With r2SCAN+rVV10, we obtain for Ag2CuPuCl8 (space group P-1) a volume of 23.9 Å³/atom. Calculations on orthorhombic intermetallic TaCrCo (space group Imma) with r2SCAN yield a volume of 13.3 Å³/atom. Calculations on hexagonal scandium tin hydride ScSnH (space group P-6m2) with r2SCAN yield a volume of 16.3 Å³/atom. With r2SCAN, we obtain for monoclinic Y4Ta2Ge3C3 (space group C2/c) a volume of 17.8 Å³/atom. Calculations on monoclinic intermetallic Ti2Au8Zn (space group C2/m) with r2SCAN yield a volume of 17.1 Å³/atom. With r2SCAN, we obtain for CsCuF4 (space group I4/mcm) a volume of 19.7 Å³/atom. Calculations on TlV4O8 (space group Cm) with r2SCAN+U yield a volume of 11.4 Å³/atom. Calculations on hexagonal cesium molybdenum bromide Cs3Mo2Br9 (space group P6_3/mmc) with r2SCAN+U+rVV10 yield a volume of 33.5 Å³/atom. In experiments on it, the volume is 33.18 Å³/atom (diffraction).